Calculated properties

Crystal, Symmetry, Case, Theory, Remark, Result, experiment
Pb3Se2Te, "P-3m1, #164", under biaxial strain of +0.75% in the (0001) plane, PBEsol, -, average volume per atom 30.1 Å³/atom, -
Cd2AsBr, -, freestanding sheet, LDA, -, work function φ 4.52 eV, -
La2TiNiO6, "Fm-3m, #225", -, vdW-DF-cx, -, magnetization M 0.20 Bohr magnetons per atom, -
Mg4AlNbO8, I-4, -, LDA, doubtful: it includes the strain energy of another functional's geometry, enthalpy of formation -2.96 eV atom⁻¹, -
ordered In0.5AlGa0.5S3, "R3, #146", "(11-20) biaxial strain, ε∥ = +3.6%, ε⊥ = 0", HSE06@PBE, -, computed bandgap energy 2.16 eV, -
GaP, "P-6m2, #187", P = 1.5 GPa, rev-vdW-DF2, -, average volume per atom 21.5 Å³/atom, GaP (F-43m) at ambient pressure: volume = 20.24 Å³/atom (diffraction)
Ru3CoAl6, "P3m1, #156", uniaxially strained by -0.5% along [1-100], SevenNet-l3i5 (machine-learned potential), -, average volume per atom 15.1 Å³/atom, -
KLaSn2O6, "Amm2, #38", "(010) biaxial strain, ε∥ = +2%, ε⊥ = 0", HSE06@PBE, -, computed minimum direct energy gap 2.696 eV, -
ordered Al0.75Ga0.25Sb, "P-43m, #215", under biaxial strain of -1% in the (001) plane, PBE, -, strain energy per atom 1.540 meV atom⁻¹; half-trace of the in-plane stress tensor (compression negative) -0.825 GPa, -
In2AlP2Sb, "Imm2, #44", under biaxial strain of -1% in the (001) plane, PBE0, -, computed minimum direct energy gap 1.780 eV, -
EuH2, "Pnma, #62", under biaxial strain of +0.75% in the (001) plane, SCAN, -, largest single-site spin moment (m_max) 6.616 Bohr magnetons, -
Hf3GeO8, "P-43m, #215", under biaxial strain of +2% in the (111) plane, PBE, -, lattice parameter along the a axis 5.093 Å; theoretical density 9.263 g/cm³; average nearest-neighbor distance ⟨dNN⟩ 1.973 Å; shortest Hf nearest-neighbour distance 2.080 Å; longest Hf–X distance (X = first-shell neighbor) 2.394 Å; out-of-plane strain ε⊥ for the (111) orientation -2.123 %, -
ordered Zr0.5Ti0.5Si0.75Ge0.25, "Pm, #6", under biaxial strain of +1.2% in the (100) plane, PW91, -, D(E) averaged from about 0.2 eV below to about 0.2 eV above EF 0.379 states/eV per atom, -
MnRu2Co, "Imm2, #44", in the MnFe2Co lattice, PBE, -, magnetization M 0.91 Bohr magnetons per atom, -
ordered Cs0.5Rb0.5CrF4, "Pmmn, #59", -, r2SCAN, -, largest single-site spin moment (m_max) 2.850 Bohr magnetons, -
FePt, "Pm-3m, #221", -, MACE-MPA-0 (machine-learned potential), not the ground state, average volume per atom 14.5 Å³/atom, FePt (P4/mmm): volume = 13.80 Å³/atom (diffraction)
Cu2FeSiTe4, "Fmm2, #42", under biaxial strain of +0.8% in the (001) plane, PBE+U, -, largest single-site spin moment (m_max) 3.538 Bohr magnetons, -
ordered Hf0.25Ti0.75O2, "Immm, #71", under biaxial strain of +0.75% in the (001) plane, GFN1-xTB (tight binding), -, average volume per atom 9.8 Å³/atom, -
B11 TiCu, -, P = 6 GPa, PBE, -, average volume per atom 13.9 Å³/atom, TiCu (P4/nmm) at ambient pressure: volume = 14.22 Å³/atom (diffraction)
NaBr, Fm-3m, on the lattice of NaCl, PBE, -, reciprocal of the direction-averaged inverse hole effective mass 0.876 m₀, -
Ta5HfC3Si3, "Cm, #8", under biaxial strain of -2% in the (001) plane, PBEsol, -, D(E) averaged from about 0.4 eV below to about 0.4 eV above EF 0.402 states/eV per atom; strain energy per atom 13.09 meV atom⁻¹; half-trace of the in-plane stress tensor (compression negative) -7.874 GPa, -
BaFe2P2O8, P-1, "+2.4% uniaxial strain along [010], other dimensions held", SevenNet-l3i5 (machine-learned potential), doubtful, strain energy per atom 3.359 meV atom⁻¹; uniaxial tensile stress (negative in compression) 3.375 GPa, -
CsKAgGaCl6, "P4_2/mmc, #131", -, PET-OMat-S (machine-learned potential), -, bulk modulus K 22 GPa, -
SnSiO4, P21/c, "+2% uniaxial strain along [100], other dimensions held", PBEsol, -, average nearest-neighbor distance ⟨dNN⟩ 1.831 Å; shortest Si nearest-neighbour distance 1.760 Å; longest Si–X distance (X = first-shell neighbor) 1.902 Å, -
WMo2Si6, C222, -1.6% uniaxial strain along [001], PET-OMAD-S+D3(BJ) (machine-learned potential), -, average volume per atom 12.7 Å³/atom, -
ordered Cd0.75Zn0.25S0.25Se0.75, "Pm, #6", under biaxial strain of +1.6% in the (001) plane, Stillinger-Weber (force field), -, average volume per atom 26.2 Å³/atom, -
ordered Si2.5Ge0.5N4, "Cc, #9", under biaxial strain of +2% in the (001) plane, LDA, -, reciprocal of the direction-averaged inverse hole effective mass 1.299 m₀, -
SiPb, "Fm-3m, #225", -, r2SCAN, -, average volume per atom 24.6 Å³/atom, -
orthorhombic CsPbBr3, Pnma, -2.4% biaxial strain in the (001) plane, PBE0, -, computed minimum direct energy gap 4.555 eV, -
Pb2BiNbO6, Pmm2, -, HSE06@PBE, -, computed minimum direct energy gap 2.654 eV, -
YBaCuFeO5, P4mm, +2.4% biaxial strain in the (001) plane, CHGNet 0.3.0 (machine-learned potential), -, strain energy per atom 11.37 meV atom⁻¹; half-trace of the in-plane stress tensor (compression negative) 5.281 GPa, -
InFe2GaO6, P-3m1, +0.75% biaxial strain in the (10-10) plane, PBE, -, magnetization M 0.85 Bohr magnetons per atom, -